Simulation summary

Q: What does r²SCAN give for a nickel dopant on a copper site (Ni_Cu) in tetragonal Sr2CuCrO3S in P4/nmm, tetragonal (Ni doping level: 25%)?
A: The unit-cell parameter a is 3.893 Å, the unit-cell edge length c is 15.42 Å, the average of the 4 shortest interatomic distances from the doping site is 2.364 Å and the ΔV_atom/V_atom is -0.255 %.

Task: estimate the r²SCAN result for a manganese dopant on a nickel site (Mn_Ni) in wolframite-type NiMoO4 (1 in every 4 substituted) (remark: not the ground state).
Answer: unit-cell parameter a 4.614 Å, cell parameter along the b axis 5.677 Å, unit-cell edge length c 4.882 Å, average of the 6 shortest interatomic distances from the doping site 2.091 Å and ΔV_atom/V_atom 1.636 %

Task: estimate the r²SCAN result for a sulfur dopant on an oxygen site (S_O) (5-fold site) in tetragonal Li2SrTa2O7 in I4/mmm, tetragonal (1 in every 14 substituted).
Answer: unit-cell parameter a 3.948 Å, unit-cell edge length c 19.52 Å, average of the 5 shortest interatomic distances from the doping site 2.284 Å and ΔV_atom/V_atom 7.397 %

Q: What does PBEsol give for a boron dopant on a nitrogen site (B_N) (site 1 of 5) in trigonal Cr2TiW2N5 in P3m1, trigonal (1 in every 20 substituted) (remark: doubtful)?
A: The unit-cell parameter a is 2.802 Å, the unit-cell edge length c is 13.51 Å, the average of the 6 shortest interatomic distances from the doping site is 2.142 Å and the ΔV_atom/V_atom is 0.621 %.

Task: estimate the r²SCAN result for hexagonal Hf5Sn4 in P63/mcm, hexagonal.
Answer: unit-cell parameter a 8.725 Å and unit-cell edge length c 5.891 Å

As measured, MnPbTeO6 (P312) has a = 5.101 Å (powder X-ray diffraction). As measured, MnPbTeO6 (kuranakhite, orthorhombic) has a density of 6.66 g/cm³ (X-ray density).
Q: What does HSE06 give for MnPbTeO6 in P312 (remark: not the ground state)?
A: The unit-cell parameter a is 5.083 Å, the unit-cell edge length c is 5.479 Å, the crystal density is 6.580 g/cm^3, the mean nearest-neighbour (NN) spacing is 1.974 Å and the shortest nearest-neighbor distance is 1.897 Å.

Q: What does rev-vdW-DF2 give for AgAuO2 in P21/m?
A: The unit-cell parameter a is 6.259 Å, the cell parameter along the b axis is 3.079 Å, the unit-cell edge length c is 12.31 Å, the crystal density is 9.615 g/cm^3, the mean nearest-neighbour (NN) spacing is 2.046 Å and the β (conventional cell) is 101.1 degrees.

Task: estimate the r²SCAN result for rhombohedral Al7P3AsSb3 in R3m, rhombohedral.
Answer: unit-cell parameter a 4.100 Å and unit-cell edge length c 70.66 Å

Q: What does r²SCAN give for tetragonal SrAg5In in I-4m2, tetragonal?
A: The unit-cell parameter a is 7.270 Å, the unit-cell edge length c is 5.558 Å, the crystal density is 8.386 g/cm^3, the mean nearest-neighbour (NN) spacing is 2.840 Å and the shortest nearest-neighbor distance is 2.779 Å.

Q: What does r²SCAN give for a cadmium dopant on an indium site (Cd_In) in cubic Ti3In in Pm-3n, cubic (1 in every 8 substituted)?
A: The unit-cell parameter a is 5.228 Å, the average of the 12 shortest interatomic distances from the doping site is 2.911 Å and the ΔV_atom/V_atom is -0.305 %.

Task: estimate the r²SCAN result for a tellurium dopant on a chlorine site (Te_Cl) (6-fold site) in tetragonal Cs2InCl5 in P4/mmm, tetragonal (1 in every 20 substituted).
Answer: unit-cell parameter a 7.674 Å, unit-cell edge length c 5.237 Å, average of the 2 shortest interatomic distances from the doping site 2.859 Å and ΔV_atom/V_atom 6.367 %

Task: estimate the r²SCAN result for hexagonal MoNiCu in P-6m2, hexagonal.
Answer: unit-cell parameter a 4.119 Å and unit-cell edge length c 2.515 Å